DFT results

Calculations on Ta6TeSe2 (space group No. 12) with r2SCAN+rVV10 yield an energy of formation of -0.44 eV/atom.

With r2SCAN meta-GGA, we obtain for KCu4Cl5 (space group No. 82) an energy of formation of -0.88 eV/atom.

With r2SCAN meta-GGA, we obtain for LaYOs4P4 (space group No. 123) a net moment of 0.00 μB/atom.

With r2SCAN, fully quasi-harmonic, we obtain for cubic K2LiAlF6 a mean linear thermal expansion at 300 K in the full quasi-harmonic approximation by r2SCAN of 41.4 10⁻⁶/K.

Calculations on KFe2GeAs (space group No. 107) with r2SCAN meta-GGA yield a net moment of 0.00 μB/atom.

With r2SCAN+rVV10, we obtain for Zn(NO3)2·2H2O (space group No. 14) a volume of 9.2 Å³/atom. Experimentally, Zn(NO3)2·2H2O (P21/c) has a volume of 9.81 Å³/atom (diffraction).

With r2SCAN+D4, we obtain for AsBrCl4 (space group No. 215) a density of 2.41 g/cm³ and an energy above competing phases of 99 meV/atom.

With r2SCANh, we obtain for CdAlPS (space group No. 31) an energy of formation of -0.82 eV/atom.